First-principles data

wurtzite CdS (P63mc); GGA-PBE; C33: 85.87 GPa; C44: 15.03 GPa; Poisson's ratio (Voigt–Reuss–Hill average): 0.354; polycrystalline longitudinal sound velocity: 4.070 km s⁻¹; S-wave velocity of the polycrystalline material: 1.936 km s⁻¹; θD from the mean sound velocity: 218.8 K [observed: C33 = 93.8 GPa, C44 = 14.58 GPa (B4 (α-ZnS type), 300 K), Poisson's ratio = 0.38 (hexagonal, polycrystal, 293 K), longitudinal speed of sound = 4500 m/s (hexagonal, point group 6mm, single crystal, extensional mode), transverse speed of sound = 1.8 km/s (300 K), Debye temperature = 215 K (from elastic constants, low-temperature limit, T = 0)]
ordered CdS0.5Se0.5 (No. 8), (100)-plane biaxial strain: +1%, cell clamped out of plane; GGA-PBE; average distance from each atom to its closest neighbor: 2.610 Å; distance from selenium to the closest atom in its first coordination shell: 2.664 Å; distance from Se to its farthest first-shell neighbor: 2.695 Å
Ti2Mo2C3Si (P63/mmc); GGA-PBE; lattice parameter a: 3.075 Å; cell length c: 22.82 Å; density ρ: 6.252 g/cc; average distance from each atom to its closest neighbor: 2.200 Å; distance from titanium to the closest atom in its first coordination shell: 2.089 Å; distance from Ti to its farthest first-shell neighbor: 2.089 Å
niobium(V) oxide (No. 59); HSE06@PBE; theoretical energy band gap: 4.08 eV [observed: Nb2O5 (U3O8 type): band gap = 3.3 eV]
WNbS2Se2, two-dimensional crystal; GGA-PBE; average distance from each atom to its closest neighbor: 2.484 Å; vertical distance between the top and bottom atoms: 3.385 Å; lattice parameter a: 3.333 Å; unit cell dimension b: 5.785 Å; average nearest-neighbor distance at the 6-coordinate Nb site: 2.548 Å
BiAsSb6Se12 (No. 6), +1% biaxial strain parallel to (001); PBE+D3(BJ); E_strain: 1.420 meV/atom; mean in-plane stress σ∥ (positive = tensile): 0.876 GPa
ordered NiSi0.25Ge0.75 (No. 8); GGA-PBEsol; mean density of states in a window of roughly ±0.2 eV centred on EF: 0.364 states/eV per atom
willemite-II silicon nitride; LDA; theoretical energy band gap: 3.89 eV [observed: Si3N4 (amorphous): band gap = 5.0 eV (298 K)]
YBaCuFeO5 (No. 99), -0.5% biaxial strain parallel to (001); PET-OMat-S (machine-learned potential); E_strain: 0.581 meV/atom; mean in-plane stress σ∥ (positive = tensile): -1.382 GPa
germanium monoxide (No. 62); rev-vdW-DF2; theoretical lowest direct bandgap: 1.656 eV
Ba2ZrSnO6 (No. 123); revTPSS (remark: doubtful: it includes the strain energy of another functional's geometry); formation enthalpy: -2.81 eV per atom
ordered Sn0.75Si0.25O2 (No. 148), (0001)-plane biaxial strain: +2.4%, cell clamped out of plane; GGA-PBEsol; lowest optical-branch frequency at the BZ center (negative for an imaginary mode): 91.23 cm-1
ordered W0.5Mo0.5STe (No. 156); GLLB-SC; theoretical lowest direct bandgap: 1.517 eV
B1 strontium telluride; GGA-PBE (remark: without LO-TO splitting); top zone-centre optical mode: 111 cm-1
SrPbRu2O6 (No. 121), +0.5% biaxial strain parallel to (110); optB88-vdW; mean density of states in a window of roughly ±0.2 eV centred on EF: 0.580 states/eV per atom; spin polarization near the Fermi level: -23.47 %; max. atomic spin moment ms: 0.952 μ_B
PbSiS4 (No. 115), keeping the GeSiS4 lattice; r²SCAN+rVV10; theoretical energy band gap: 0.73 eV